First-principles data

[PBEsol] MoIrO4 (molybdenum iridium oxide) [No. 14]: volume = 11 Å³ per atom
[PBEsol] ordered Si0.5Sn0.5(0001) slab [No. 187], 20.9 Å film, hydrogen-capped: conduction band minimum below the vacuum level = 4.1 eV
[r²SCAN] MoSi3C4 [No. 8], P replacing Si (P(Si)) (site 5 of 6), 1 in 12: N(E) within ~0.4 eV of EF = 0.200 states/eV per atom
[LDA] Sn4As3 (tin arsenide) [No. 166], (10-11) slab, 7.2 Å film: N(E) within ~0.2 eV of EF = 0.299 states/eV per atom
[WC] TiSiC2(11-20) slab [No. 160], 9.6 Å film: conduction band minimum below the vacuum level = 3.5 eV
[PBEsol] aluminum sulfide [No. 167], neutral vacant S site (Va(S)), 40-atom cell: mean radial shift ⟨Δr⟩ of the defect's first neighbours (negative if inward) = -0.183 Å, maximum host-atom displacement Δr_max = 0.585 Å
[PBE+D3(BJ)] NbSSe [P63mc], sheet, 4 layers: nearest-neighbor distance averaged over all atoms = 2.508 Å, distance between the outermost atomic planes = 21.75 Å, average layer spacing d_avg = 6.168 Å
[r²SCAN] delafossite LuAgO2 [R-3m], Pb substituting for Ag, 1 in 7: net magnetic moment of the simulation cell (spin only) = 1 μB, maximum local spin moment = 0.219 μB
[r²SCAN] L11 NiCu(11-20) slab, 4.9 Å film (remark: doubtful): vacuum work function = 4.3 eV
[PBE+D3(BJ)] ordered Bi2Se1.5Te1.5 [No. 12]: volume = 31 Å³ per atom
[PET-OMat-S (machine-learned potential)] ordered In0.5Ga0.5Se [No. 125]: volume = 27 Å³ per atom
[PBEsol] SnSi6Ge7 [No. 146], neutral Sn-on-Si antisite defect (Sn(Si)) (site 1 of 2), 28-atom cell, from the pure elements: energy of formation = 0.2 eV
[PBE0] Fe2TeSO8F2 [C2] (remark: not the ground state; doubtful: it includes the strain energy of another functional's geometry): formation energy referenced to the C2/c phases of FeTeO4F and FeSO4F = 15.29 meV atom⁻¹
[PBE] ZrSi2-type hafnium disilicide(001) slab, 3.6 Å film: N(E) within ~0.2 eV of EF = 0.622 states/eV per atom
[rVV10] Tl-Bi compound TlBi [No. 216], (110) slab, 4.8 Å film (remark: doubtful: it includes the strain energy of another functional's geometry): surface energy per unit area = 0.3 J m-2
[PBE] gallium arsenide, Ge replacing Ga (Ge(Ga)), 3.7% Ge: computed HOMO-LUMO energy gap ΔEHL = 0.000 eV
[LDA] CsTlSnCl6 [F-43m]: computed band gap = 2.3 eV
[r²SCAN] WSSe [No. 160], atomically thin sheet, 3 layers: computed minimum direct energy gap = 0.794 eV; vs measured: WSSe (alloy, P63/mmc): optical gap 1.77 eV (1 layer, micro-photoluminescence peak)
[r²SCAN] dhcp aluminum: lattice constant a = 2.812 Å, lattice parameter c = 9.325 Å
[PBEsol] Ti4C3N [R-3m], (11-20) surface, 6.0 Å film: N(E) within ~0.2 eV of EF = 0.461 states/eV per atom
[revPBE+D3(BJ)] ordered GaSe0.5S0.5(100) slab [No. 31], 7.5 Å film: ionization potential (IP) = 5.6 eV
[HSE06@PBE] Ge2Sb4SeTe7 [No. 8] (remark: doubtful: the step to a band edge, which was taken from another method's bands, may not hold here): computed minimum direct energy gap = 0.426 eV
[r²SCAN] strontium hexaboride(311) slab [No. 221], 5.0 Å film: conduction band minimum below the vacuum level = 3.2 eV
[PBEsol] Ru2SnSeS2 [No. 7]: volume = 17 Å³ per atom